[DFT (r2SCAN)] orthorhombic ordered Mg0.5Hg0.5Se (Pmn21), (010) surface plane: ionization energy = 6.0 eV
[DFT (r2SCAN)] wurtzite ZnO (P63mc), (10-10) surface: ionization energy = 5.9 eV; vs experiment: ionisation energy = 8 eV ((10-10) face)
[DFT (r2SCAN)] beta-GaO2H, (010) surface plane: ionization energy = 5.5 eV
[DFT (r2SCAN)] monoclinic Sn2Zn2Sb3N (C2), (001) surface plane: ionization energy = 4.6 eV
[DFT (r2SCAN)] BiNbO4 (Pnna), (010) surface: ionization energy = 5.6 eV
[DFT (r2SCAN)] orthorhombic ZnBaS2 (Pnma), (101) surface plane: ionization energy = 4.7 eV
[r2SCAN+U] double perovskite Ba2NiMoO6 (Fm-3m), (110) surface: ionization energy = 5.7 eV